DFT results

* PtAuO2 in P2/m: DFT-r2SCAN volume 14.2 Å³/atom
* alpha-AlH3, P = 15 GPa: vdW-DF-C09 volume 6.5 Å³/atom [expt.: AlH3 (Pnnm) at ambient pressure: volume 9.52 Å³/atom (293 K, diffraction)]
* CaH2 in P42/mnm: OFR2 volume 15.2 Å³/atom [expt.: CaH2 (Pnma): volume 12.25 Å³/atom (150 K, diffraction)]
* InFeIr2 in Fm-3m: SOGGA volume 14.8 Å³/atom
* TaPd3 in Pmmn: DFT-PBEsol volume 15.0 Å³/atom [expt.: TaPd3 (I4/mmm): volume 15.01 Å³/atom (diffraction)]
* TaAl in Pm-3m: DFT-PBEsol volume 16.3 Å³/atom
* C30H32N2O2 in P-1: rVV10 (remark: doubtful: two programs disagree under rVV10) volume 8.4 Å³/atom [expt.: volume 9.14 Å³/atom (293 K, diffraction)]
* Ca2HfZrSb4 in P2/m: DFT-PBEsol volume 27.0 Å³/atom
* AgZn5 in Cmmm, uniaxial strain ∥ [010]: -2.25%: DFT-r2SCAN volume 14.6 Å³/atom
* Ca2In3GaB4O14 in R3: DFT-r2SCAN volume 15.4 Å³/atom
* ordered ZrI2.5Cl0.5 in Amm2: r2SCAN+D3(BJ)-ATM volume 37.9 Å³/atom
* InSb in C2/m: OFR2 volume 26.4 Å³/atom [expt.: InSb (F-43m): volume 33.85 Å³/atom (diffraction)]